crystal & space group & case & observed & method & remark & result \\
\hline
Sb4Se3Te3 & - & sheet & - & HSE06@PBE & - & theoretical smallest direct gap 1.245 eV \\
K2NiF4-type Ba2RuO4 & I4/mmm & -1% uniaxial strain along [100] & - & PBE & - & volume 15.8 Å³ per atom \\
CuPt-ordered InAs0.5Sb0.5 & R3m, no. 160 & - & - & PET-OMat-S (machine-learned potential) & - & lowest optical phonon at the zone centre (negative if imaginary) 33.38 cm⁻¹ \\
NbC & Fm-3m & on the lattice of HfC & - & PBE & - & mean distance to the nearest neighbour 2.324 Å; mean distance from the Nb site to its 6 nearest neighbours 2.324 Å \\
cubic HfO2 & Fm-3m & - & HfO2 (monoclinic, P21/c): band gap 5.8 eV & vdW-DF-C09 & - & theoretical band gap 3.75 eV \\
Ca3SiSe & P3m1, no. 156 & - & - & HSE06+D3(BJ)-ATM & - & theoretical smallest direct gap 1.458 eV \\
Mg2ZnO3 & P-3m1, no. 164 & - & - & PBEsol & - & formation energy -2.27 eV per atom \\
Ga2AlAs3 & Imm2, no. 44 & - & - & r2SCAN & - & theoretical smallest direct gap 1.381 eV \\
Pb2ZrSnO6 & P4mm & - & - & MACE-MPA-0 (machine-learned potential) & - & lowest optical phonon at the zone centre (negative if imaginary) -54.25 cm⁻¹ \\
YH3 (yttrium trihydride) & Fm-3m, no. 225 & -2.4% biaxial strain in the (001) plane & - & AM05 & - & density of states within about 0.2 eV of the Fermi level 0.077 states/eV per atom; energy relative to the unstrained cell 0.456 meV/atom; mean in-plane stress, positive in tension -0.883 GPa \\
α-Si3N4 & P31c & +1.6% biaxial strain in the (10-10) plane & unstrained Si3N4 (P31c): volume 10.49 Å³/atom (diffraction) & PBE & - & volume 10.9 Å³ per atom \\
Na2SrGeS4 & I-42m, no. 121 & +1.5% uniaxial strain along [001] & - & r2SCAN & - & mean transverse strain -0.421 % \\
cubic perovskite lead metastannate & Pm-3m, no. 221 & - & - & PBE & - & shear modulus (Hill average) 78.89 GPa; Young's modulus (Hill average) 197.6 GPa; elastic constant C11 238.7 GPa; elastic constant C12 80.06 GPa; elastic constant C44 78.62 GPa \\
RuCo2Si6 & P-3m1, no. 164 & - & - & PBE & - & density of states within about 0.2 eV of the Fermi level 0.352 states/eV per atom \\
CuNi & P-6m2, no. 187 & on the lattice of PdNi & - & r2SCAN & - & mean Fermi velocity 3.434 10⁵ m/s; largest spin moment on one atom 0.555 μB \\
Al2InN3 & P-3m1, no. 164 & +2% biaxial strain in the (0001) plane, other dimensions held & - & PBE & doubtful & hole mass (harmonic mean over directions) 0.813 m_e \\
TaMoW2 & Pmmm, no. 47 & - & - & optB88-vdW & - & formation energy -0.11 eV per atom \\
Al2SeS & P-3m1 & on the lattice of Ga2SeS & - & PBE+D3(BJ) & - & static dielectric constant 8.4 \\
InS (indium monosulfide) & - & sheet & - & PBE+D4 & - & electron effective mass 0.24 electron masses \\
HfMoN2 & P3m1, no. 156 & - & - & AM05 & - & formation energy -1.13 eV per atom \\
anti-K2NiF4-type Sr4P2O & - & - & - & PET-OMAD-S (machine-learned potential) & - & volume 25.6 Å³ per atom \\
ordered Sr0.5Ca0.5F2 & P4/mmm, no. 123 & - & - & rSCAN & doubtful: it includes the strain energy of another functional's geometry & formation energy -4.22 eV per atom \\
Eu2SrIrO6 & Fm-3m, no. 225 & - & - & MACE-MPA-0 (machine-learned potential) & - & lowest optical phonon at the zone centre (negative if imaginary) -239.1 cm⁻¹ \\
1T-SnSe2 & P-3m1 & -2.25% uniaxial strain along [0001] & - & MACE-MPA-0+D3(BJ) (machine-learned potential) & - & energy relative to the unstrained cell 0.891 meV/atom; uniaxial stress, positive in tension -0.488 GPa \\
InPbS2 & P4/mmm, no. 123 & - & - & PBEsol & - & density of states within about 0.2 eV of the Fermi level 0.291 states/eV per atom; mean Fermi velocity 6.269 10⁵ m/s \\
HfZrTi2O8 & Amm2, no. 38 & - & - & PBEsol & doubtful & hole mass (harmonic mean over directions) 1.154 m_e \\
Sn2GeSeTe2 & P-3m1, no. 164 & +1.6% biaxial strain in the (0001) plane & - & BLYP & - & theoretical band gap 0.34 eV \\
NaRb3H4 & Pmmm & +1% uniaxial strain along [010] & - & PBE & - & electron effective mass 0.49 electron masses \\
Co5CuSn2 & Pmm2, no. 25 & - & - & PBEsol & - & lattice constant a 4.202 Å; lattice constant b 5.294 Å; lattice constant c 4.519 Å; density 9.838 g/cm³; mean distance to the nearest neighbour 2.504 Å \\
ordered Ga0.5In0.5Sb & P3m1, no. 156 & - & - & PBE & - & formation energy -0.12 eV per atom \\
InAl2NP2 & P3m1, no. 156 & on the lattice of GaAl2NP2 & - & PET-MAD-S 1.6+D3(BJ) (machine-learned potential) & without LO-TO splitting & highest zone-center phonon 610 cm⁻¹ \\
GdScO3 (gadolinium scandate) & Pmm2, no. 25 & - & GdScO3 (Pnma): volume 12.47 Å³/atom (diffraction) & MACE-MPA-0 (machine-learned potential) & - & volume 14.7 Å³ per atom \\